Benchmark for Na4SnS4 (P-421c)

Density: calculated: r2SCAN+rVV10 2.69 g/cm³; r²SCAN 2.64 g/cm³; GGA-PBE 2.552 g/cm³; r2SCANh 2.65 g/cm³; GGA-PBEsol 2.672 g/cm³ | expt.: 2.637 g/cm³ (tetragonal, calculated from X-ray cell); 2.64 g/cm³ (tetragonal, directly measured)
Lattice constant a: calculated: GGA-PBE 7.94 Å; GGA-PBEsol 7.795 Å | expt.: 7.842 Å (single crystal, 296 K, single-crystal X-ray diffraction); 7.837 Å (tetragonal, X-ray diffraction); 7.847 Å (powder X-ray diffraction)
Lattice constant c: calculated: GGA-PBE 6.996 Å; GGA-PBEsol 6.932 Å | expt.: 6.952 Å (single crystal, 296 K, single-crystal X-ray diffraction); 6.95 Å (tetragonal, X-ray diffraction); 6.958 Å (powder X-ray diffraction)